Compound  Symmetry  Case  experiment  Theory  Result
FeNiN  P4/mmm, #123  +0.5% biaxial strain in the (001) plane  -  DFT (r2SCAN)  average DOS within approximately ±0.2 eV of the Fermi level 0.593 states/eV per atom; avg. Fermi velocity v_F 3.059 10⁵ m/s; electron spin polarization in an energy window around E_F -19.90 %; highest spin magnetic moment among all atomic sites 2.869 μB
Bi2SbTe3  P3m1, #156  -  -  PBE+D3(BJ)  E_form -0.15 eV/atom
Ge2Al2Te5  P-3m1, #164  -1.2% biaxial strain in the (0001) plane  -  rev-vdW-DF2  relative change in the (0001) interplanar spacing 0.945 %
NaCl-type MgTe  -  -2% uniaxial strain along [111]  unstrained MgTe (P63mc): volume = 32.42 Å³/atom (diffraction)  r²SCAN+D3(BJ)+SOC  V/N 25.5 A^3/atom
MgHgZnS3  P3m1, #156  -  -  WC  calculated band-gap energy 0.00 eV
C15 ScNi2  -  -  -  DFT (PBE)  average DOS within approximately ±0.2 eV of the Fermi level 0.766 states/eV per atom
ZrWO5  Pm, #6  -  -  DFT (PBEsol)  calculated band-gap energy 0.58 eV
NbSiC2  P3m1  P3m1 order with 12% unlike pairs  -  PET-MAD-S 1.6 (machine-learned potential)  V/N 12.2 A^3/atom
ordered NiS0.5Se0.5  P-6m2, #187  -  -  DFT (PBE)  incompressibility 126 GPa
layered hexagonal AlN  -  -  -  DFT (PBE)  energy difference ΔE with respect to the wurtzite phase 118.6 meV/atom
zinc-blende Sn0.5Ge0.5  -  -  -  GFN1-xTB (tight binding)  V/N 28.3 A^3/atom
FeSb2  Pa-3, #205  -  FeSb2 (Pnnm): volume = 20.32 Å³/atom (diffraction)  rVV10  V/N 22.4 A^3/atom